DFT results

As measured, SrFe12O19 (P63/mmc) has a smallest direct gap of 1.7 eV. HSEsol gives SrM (SrFe12O19) [P6_3/mmc, #194] a calculated smallest valence-to-conduction band separation at the same k-point of 2.94 eV.

As measured, Mo3Ga (Pm-3n) has a formation enthalpy of -66.4 kJ/mol, or -0.172 eV/atom (powder, high-temperature direct synthesis calorimetry). r2SCANh gives A15 Mo3Ga [Pm-3n, #223] a formation energy of -0.20 eV atom⁻¹.

When AgBr (Fm-3m) is measured, the formation enthalpy is -100.37 kJ/mol (298 K). PET-OMat (a learned potential that was trained on PBE), at its own relaxed structure and not DFT's predicts that rock-salt AgBr [Fm-3m] has a formation energy of -0.33 eV atom⁻¹.

In experiments on Cu3Au (Pm-3m), the bulk modulus is 152 GPa. vdW-DF2 predicts that L12 Cu3Au has a bulk modulus B0 of 97 GPa.

In the lab, SmFeO3 (Pnma) shows a volume of 11.63 Å³/atom (diffraction). RPBE predicts that orthoferrite samarium ferrite has a cell volume per atom of 12.2 A^3/atom.

In the lab, Bi12GeO20 (I23) shows a = 10.146 Å (cubic, 298 K). r2SCAN+D3 gives Bi12GeO20 [I23] a unit-cell edge length a of 10.126 Å.

Experiment gives InI (Cmcm) a formation enthalpy of -116.3 kJ/mol (298 K). MACE-MPA-0 (a learned potential that was trained on PBE), at its own relaxed structure and not DFT's predicts that indium monoiodide (InI) [Cmcm, #63] has a formation energy of -0.48 eV atom⁻¹.

In experiments on WB (I41/amd), the formation enthalpy is -63 kJ/mol (α, tetragonal Bg α-MoB-type, 298 K). RPBE predicts that α-tungsten monoboride has a formation energy of -0.36 eV atom⁻¹.

PBE+U predicts that Co2SiO4 [Pnma] has a C33 of 266 GPa, a C44 of 49.6 GPa and a C66 of 33.0 GPa.

In experiments on ZrNiSn (F-43m), the volume is 19.04 Å³/atom (diffraction). r²SCAN gives half-Heusler zirconium nickel stannide [F-43m, #216] a cell volume per atom of 19.1 A^3/atom.

Experiment gives Fe3Al (Fm-3m) a saturation moment per atom of 1.3 μB. r2SCAN0 predicts that Fe3Al [Fm-3m] has a total magnetic moment per atom of 2.23 μ_B/atom.

rev-vdW-DF2 predicts that gadolinium manganite (GdMnO3) [Pnma, #62] has a formation energy of -2.80 eV atom⁻¹.

HSE predicts that CsInCl3 [I4/m, #87] has a unit-cell edge length a of 17.292 Å and a c-axis length of 11.175 Å.

Measurements on CsI (Pm-3m) find a zone-centre TO phonon of 61.5 cm⁻¹ (CsCl type). rev-vdW-DF2 gives B2 caesium iodide a νTO(Γ) of 62.9 cm⁻¹.

HSE06+D3 gives rock-salt europium sulphide a Eu spin magnetic moment ms of 6.87 Bohr magnetons.

Measurements on RbBH4 (Fm-3m) find a bulk modulus of 14.5 GPa. GGA-PBEsol predicts that cubic rubidium tetrahydridoborate [F-43m, #216] has a bulk modulus B0 of 14 GPa.

In the lab, CdTe (F-43m) shows a band gap of 1.5 eV (bulk). HSE06 with spin-orbit coupling gives zinc-blende CdTe [F-43m] (on the r2SCAN+rVV10 structure) a calculated smallest valence-to-conduction band separation at the same k-point of 1.27 eV.

In experiments on LiCoO2 (R-3m), the shear modulus is 80 GPa (pulse-echo ultrasound), the Young's modulus is 198 GPa (pulse-echo ultrasound) and the Poisson's ratio is 0.24 (pulse-echo ultrasound). AM05 gives layered lithium cobalt dioxide [R-3m, #166] an orientation-averaged shear modulus G of 88.8 GPa, a polycrystalline elastic modulus E of 223 GPa, a Poisson coefficient ν in the isotropic approximation of 0.257, a C11 of 360 GPa, a C12 of 107 GPa and a C13 of 68.4 GPa.

As measured, Ni3S2 (R32) has a = 5.741, c = 7.139 Å. OFR2 gives heazlewoodite (trinickel disulphide) a unit-cell edge length a of 5.668 Å and a c-axis length of 7.010 Å.

HSEsol gives zircon lutetium vanadate a formation energy of -3.17 eV atom⁻¹.

Experiment gives V3Ge (Pm-3n) a C11 of 297 GPa and a C12 of 108.2 GPa (A15, single crystal, 298 K). BEEF-vdW predicts that A15 V3Ge has an orientation-averaged shear modulus G of 50.3 GPa, a polycrystalline elastic modulus E of 138 GPa, a Poisson coefficient ν in the isotropic approximation of 0.375, a C11 of 254 GPa, a C12 of 150 GPa and a C13 of 150 GPa.

B3LYP predicts that antifluorite dimagnesium plumbide has a calculated band gap Eg of 0.53 eV.

When Na2SiO3 (Cmc21) is measured, the formation enthalpy is -383.91 kcal/mol (298 K). GGA-PBEsol predicts that disodium metasilicate (Na2SiO3) [Cmc2_1, #36] has a formation energy of -2.39 eV atom⁻¹.

Measurements on ZnSe (F-43m) find a formation enthalpy of -39.9 kcal/mol. RPA predicts that zinc-blende ZnSe [F-43m] (on the r2SCAN structure) has a formation energy of -0.91 eV atom⁻¹.

revTPSS predicts that aluminium tribromide (AlBr3) [P2_1/c, #14] (remark: it relaxed far from the starting structure) has a unit-cell edge length a of 7.683 Å, a lattice parameter b of 10.629 Å, a c-axis length of 10.394 Å and a crystallographic angle β of 95.03 deg.

revPBE+D3 gives CsCuS6 [P-1, #2] a formation energy of -0.33 eV atom⁻¹.

In experiments on CsBi2 (Fd-3m), a = 9.76 Å (C15 Cu2Mg type). revPBE gives Laves phase CsBi2 [Fd-3m] a unit-cell edge length a of 9.973 Å.

As measured, Ba (Im-3m) has a cohesive energy of 180 kJ/mol (sublimation enthalpy). r²SCAN predicts that elemental barium-I has a cohesive energy E_coh of 2.04 eV atom⁻¹.

Experiment gives BaO (Fm-3m) a C44 of 33.7 GPa (experimental value quoted from Madelung's handbook). HSEsol predicts that rock-salt baria [Fm-3m, #225] has a C33 of 142 GPa, a C44 of 36.4 GPa and a C66 of 36.4 GPa.

HSE06+D3 predicts that TlInP2Se6 [P-1, #2] (remark: D3 may have made this false) has a unit-cell edge length a of 6.393 Å, a lattice parameter b of 7.401 Å, a c-axis length of 12.151 Å, an angle between the b and c axes of 100.48 deg, a crystallographic angle β of 93.29 deg and a lattice angle γ of 114.16 deg.

PBE0 gives calcium dihydroxide (Ca(OH)2) [P-3m1, #164] a calculated smallest valence-to-conduction band separation at the same k-point of 6.64 eV.

In the lab, TiO2 (I41/amd) shows a highest zone-centre phonon of 639 cm⁻¹ (anatase, powder, Raman). AM05 gives anatase titanium(IV) oxide (remark: without LO-TO splitting) a highest Γ-point phonon frequency of 610 cm⁻¹.